At the HSE06@PBE level, orthorhombic HfSiO4 (hafnium silicate) (Cmmm) shows a calculated band gap of 3.72 eV. Measurements on HfSiO4 (amorphous) find a band gap of 6.0 eV.
According to GGA-PBEsol, monoclinic SnGeSi2O8 (C2) has a calculated band gap of 3.40 eV.
According to HSE06@PBE, the (110) surface of zinc-blende InP (F-43m) (16.9 Å film) has a calculated band gap of 1.48 eV. Experimentally, bulk InP (zincblende, F-43m) has a band gap of 1.42 eV.
At the WC level, trigonal SnPb2Si (P3m1) shows a calculated band gap of 0.00 eV.